First-principles data

| crystal | space group | theory | result | observed |
|---|---|---|---|---|
| B$_{2}$O$_{2}$NH | C2 | HSE | calculated direct gap E$_{g}$^dir 6.29 eV; D$_{calc}$ 1.77 g/cm3; energy relative to competing phases 51 meV/atom | - |
| γ-PdCl$_{2}$ | - | HSE06+D3 | calculated direct gap E$_{g}$^dir 2.50 eV; D$_{calc}$ 4.56 g/cm3; energy relative to competing phases -210 meV/atom | PdCl2 (orthorhombic, Pnnm): density = 4 g/cm³ (291 K) |
| NaBiF6 | R-3 | r²SCAN | calculated direct gap E$_{g}$^dir 3.94 eV | - |
| Lu$_{2}$ZnO$_{4}$ | Fd$\bar{3}$m | HSE | calculated direct gap E$_{g}$^dir 4.15 eV; D$_{calc}$ 8.38 g/cm3 | - |
| VTcO$_{4}$ | I4$_{1}$md | r²SCAN | calculated direct gap E$_{g}$^dir 0.42 eV | - |
| BeBrF | C222$_{1}$ | r2SCAN+rVV10 | calculated direct gap E$_{g}$^dir 6.18 eV | - |
| TlBS$_{3}$ | P2$_{1}$/c | HSE | calculated direct gap E$_{g}$^dir 2.80 eV | - |
| KLiMgCl$_{4}$ | I$\bar{4}$ | HSE | calculated direct gap E$_{g}$^dir 6.56 eV | - |
| Mn$_{2}$F$_{3}$ | P$\bar{3}$1m | r2SCAN+U | calculated direct gap E$_{g}$^dir 2.46 eV | - |
| KBiTi$_{2}$O$_{6}$ | P4/mmm | r2SCAN+U | calculated direct gap E$_{g}$^dir 2.79 eV | K0.5Bi0.5TiO3 (alloy, P4mm): optical gap = 3.01 eV (ceramic, direct-gap Tauc plot, UV-visible Tauc plot) |
| NaBi2TaO6 | R3 | HSE | calculated direct gap E$_{g}$^dir 4.45 eV; D$_{calc}$ 8.18 g/cm3; energy relative to competing phases 52 meV/atom | - |
| SrHfO$_{3}$ | Imma | HSE | calculated direct gap E$_{g}$^dir 5.72 eV | SrHfO3 (Pnma): band gap = 6.1 eV (film, spectroscopic ellipsometry) |
| RbMg$_{8}$Se$_{8}$Br | Amm2 | r2SCANh | calculated direct gap E$_{g}$^dir 3.89 eV; D$_{calc}$ 3.32 g/cm3; energy relative to competing phases 31 meV/atom | - |
| PbHgF$_{8}$ | P$\bar{1}$ | HSE | calculated direct gap E$_{g}$^dir 1.34 eV | - |
| delta-AlO(OH) | Pmn2$_{1}$ | HSE | calculated direct gap E$_{g}$^dir 7.87 eV | - |
| Rb$_{4}$TeBr$_{2}$ | I4/mmm | HSE | calculated direct gap E$_{g}$^dir 2.82 eV | - |